Simulation summary

HISS gives ordered In0.2Ga0.6Al0.2N in Imm2, #44 a calculated largest eigenvalue gap in the neighborhood of the Fermi level of 3.255 eV and a calculated energy of the lowest unoccupied state relative to the highest occupied state of 3.255 eV. HSE06 hybrid DFT predicts that the point defect Al_Si in ZnIn6SiN8 in P-42m, #111 (1-in-4 replacement) has a calculated largest eigenvalue gap in the neighborhood of the Fermi level of 0.792 eV, a calculated energy of the lowest unoccupied state relative to the highest occupied state of 0.000 eV and a highest spin moment of any atom of 0.094 μB. HSE06+D3(BJ) gives ZrSn3SSe7 in P1, #1 a calculated largest eigenvalue gap in the neighborhood of the Fermi level of 0.469 eV and a calculated energy of the lowest unoccupied state relative to the highest occupied state of 0.469 eV. vdW-DF-cx gives MgZn5S3Te3 in P3m1, #156 a calculated largest eigenvalue gap in the neighborhood of the Fermi level of 0.348 eV and a calculated energy of the lowest unoccupied state relative to the highest occupied state of 0.348 eV. DD-r2SCANH predicts that ordered Cd0.8Zn0.2Se0.2Te0.8 in Cm, #8 has a calculated largest eigenvalue gap in the neighborhood of the Fermi level of 1.663 eV and a calculated energy of the lowest unoccupied state relative to the highest occupied state of 1.663 eV. evGW0@r2SCAN gives sodium aurate (NaAuO2) in Cmcm, #63 a calculated largest eigenvalue gap in the neighborhood of the Fermi level of 3.486 eV and a calculated energy of the lowest unoccupied state relative to the highest occupied state of 3.486 eV. HISS gives the point defect S_Pb⁰ (next to 5 S and 1 Se) in ordered PbS0.75Se0.25 in Fmm2, #42 (32 atoms/cell) a calculated largest eigenvalue gap in the neighborhood of the Fermi level of 0.535 eV, a calculated energy of the lowest unoccupied state relative to the highest occupied state of 0.262 eV, a total spin magnetic moment of the cell of 2 μB and a highest spin moment of any atom of 0.668 μB. DFT (PBEsol) gives the point defect Zr_Mn⁰ in MnZrO3 in R3c, #161 (40 atoms/cell) a calculated largest eigenvalue gap in the neighborhood of the Fermi level of 1.048 eV and a calculated energy of the lowest unoccupied state relative to the highest occupied state of 0.000 eV. HSE06 hybrid DFT predicts that Al substituting for Mg in MgZn2S2Se in Imm2 (1 in 9) has a calculated largest eigenvalue gap in the neighborhood of the Fermi level of 2.971 eV and a calculated energy of the lowest unoccupied state relative to the highest occupied state of 0.000 eV. DFT-LDA gives a neutral Se vacancy in CuAlSeTe in I212121 (32-atom cell) a calculated largest eigenvalue gap in the neighborhood of the Fermi level of 1.056 eV and a calculated energy of the lowest unoccupied state relative to the highest occupied state of 1.056 eV. PBEsol0 gives the point defect V_O⁰ (site 6 of 6) in Mg2CuTeO6 in P1, #1 (30 atoms/cell) (remark: doubtful) a calculated largest eigenvalue gap in the neighborhood of the Fermi level of 2.813 eV. Experiment gives undoped InSe (P-6m2) a band gap of 1.31 eV (4 K, near-band-edge photoluminescence peak). r2SCAN+D3(BJ) gives the point defect Al_Se (site 1 of 2) in epsilon-indium(II) selenide (1-in-16 replacement) (remark: doubtful) a calculated largest eigenvalue gap in the neighborhood of the Fermi level of 0.216 eV. PBEsol+D3 gives Sn substituting for Ga in InGa2Al3N6 in P31m (1 in 6) a calculated largest eigenvalue gap in the neighborhood of the Fermi level of 1.837 eV and a calculated energy of the lowest unoccupied state relative to the highest occupied state of 0.000 eV. r2SCAN+rVV10 predicts that the point defect Cd_In (site 2 of 2) in ordered In1.5Al1.5BN4 in Cmm2, #35 (1-in-6 replacement) has a calculated largest eigenvalue gap in the neighborhood of the Fermi level of 1.173 eV and a calculated energy of the lowest unoccupied state relative to the highest occupied state of 0.000 eV. r2SCANh gives YSc4AlN6 in P3m1, #156 a calculated largest eigenvalue gap in the neighborhood of the Fermi level of 1.025 eV and a calculated energy of the lowest unoccupied state relative to the highest occupied state of 1.025 eV. MS-PBEl predicts that the point defect I_Cl in ordered LiCl0.5Br0.5 in I-42d, #122 (1-in-8 replacement) has a calculated largest eigenvalue gap in the neighborhood of the Fermi level of 5.520 eV and a calculated energy of the lowest unoccupied state relative to the highest occupied state of 5.520 eV. DD-r2SCANH gives the point defect Bi_Si in distrontium zinc disilicate (Sr2ZnSi2O7) in P-42_1m, #113 (1-in-8 replacement) (remark: doubtful) a calculated largest eigenvalue gap in the neighborhood of the Fermi level of 4.170 eV. Experiment gives undoped Rb2ZrCl4Br2 (alloy, Fm-3m) an optical gap of 3.78 eV (optical band gap). HSE06 hybrid DFT predicts that the point defect Y_Zr in Rb2ZrCl4Br2 in C2/m, #12 (1-in-4 replacement) has a calculated largest eigenvalue gap in the neighborhood of the Fermi level of 4.016 eV and a highest spin moment of any atom of 0.139 μB. r2SCAN0 predicts that the point defect Cd_Si in SiN2 in Pa-3, #205 (x_Cd = 6.25%) has a calculated largest eigenvalue gap in the neighborhood of the Fermi level of 4.946 eV, a total spin magnetic moment of the cell of 2 μB and a highest spin moment of any atom of 0.271 μB. HLE16 gives Rb2Po3 in Cc, #9 a calculated largest eigenvalue gap in the neighborhood of the Fermi level of 0.371 eV and a calculated energy of the lowest unoccupied state relative to the highest occupied state of 0.371 eV. HSE06 hybrid DFT gives Ge8S3SeTe4 in P1 a calculated largest eigenvalue gap in the neighborhood of the Fermi level of 0.691 eV and a calculated energy of the lowest unoccupied state relative to the highest occupied state of 0.691 eV. DFT-LDA gives Bi substituting for Sb in Al4As3Sb in I-42m (1 in 4) a calculated largest eigenvalue gap in the neighborhood of the Fermi level of 0.952 eV and a calculated energy of the lowest unoccupied state relative to the highest occupied state of 0.952 eV. HSE06 hybrid DFT gives Pb substituting for In in Mn2InTaO6 in R3 (1 in 4) (remark: doubtful: the run may have ended in a false, metastable or unconverged electronic or spin state) a calculated largest eigenvalue gap in the neighborhood of the Fermi level of 3.167 eV, a calculated energy of the lowest unoccupied state relative to the highest occupied state of 3.167 eV, a total spin magnetic moment of the cell of 3 μB and a highest spin moment of any atom of 4.561 μB. optB86b-vdW gives Cs2BaThS4 in P2/m, #10 a calculated largest eigenvalue gap in the neighborhood of the Fermi level of 2.127 eV and a calculated energy of the lowest unoccupied state relative to the highest occupied state of 2.127 eV. HSE06 hybrid DFT predicts that the point defect Cr_Sc⁰ in ScZnCrO4 in Imma, #74 (28 atoms/cell) has a calculated largest eigenvalue gap in the neighborhood of the Fermi level of 4.188 eV, a calculated energy of the lowest unoccupied state relative to the highest occupied state of 4.188 eV, a total spin magnetic moment of the cell of 3 μB and a highest spin moment of any atom of 2.628 μB. LAK predicts that the point defect V_Cd⁰ (next to 4 S) in Cd6S4SeTe in R3, #146 (24 atoms/cell) (remark: doubtful: the moment doesn't fit the electron count, so bands are partly filled on this k-mesh) has a calculated largest eigenvalue gap in the neighborhood of the Fermi level of 1.671 eV and a calculated energy of the lowest unoccupied state relative to the highest occupied state of 0.000 eV. HSE06 hybrid DFT predicts that the point defect As_Te in a sheet of MoSeTe (1-in-12 replacement) has a calculated largest eigenvalue gap in the neighborhood of the Fermi level of 1.523 eV and a calculated energy of the lowest unoccupied state relative to the highest occupied state of 0.000 eV. DFT (PBEsol) predicts that P substituting for O (site 1 of 3) in NaPb2O6I in P21/c (1 in 24) has a calculated largest eigenvalue gap in the neighborhood of the Fermi level of 1.118 eV and a calculated energy of the lowest unoccupied state relative to the highest occupied state of 0.336 eV. DFT (PBEsol) predicts that Ge substituting for P in Ga3AlP2Sb2 in C2 (1 in 8) has a calculated largest eigenvalue gap in the neighborhood of the Fermi level of 0.666 eV and a calculated energy of the lowest unoccupied state relative to the highest occupied state of 0.000 eV. In experiments on undoped Al2O3 (phase not stated), the band gap is 8.9 eV. r2SCAN meta-GGA gives the point defect Co_Al in Rh2O3(II)-type aluminium oxide (1-in-16 replacement) (remark: doubtful) a calculated largest eigenvalue gap in the neighborhood of the Fermi level of 2.923 eV. r2SCAN+D3(BJ)-ATM predicts that the point defect In_Hg in MgHgZnSe3 in P3m1, #156 (1-in-4 replacement) has a calculated largest eigenvalue gap in the neighborhood of the Fermi level of 0.877 eV and a calculated energy of the lowest unoccupied state relative to the highest occupied state of 0.000 eV. r2SCAN meta-GGA predicts that the point defect Zn_Te⁰ (next to 3 Mg and 1 Zn) in MgZn2SeTe2 in P3m1, #156 (24 atoms/cell) has a calculated largest eigenvalue gap in the neighborhood of the Fermi level of 0.616 eV and a calculated energy of the lowest unoccupied state relative to the highest occupied state of 0.203 eV.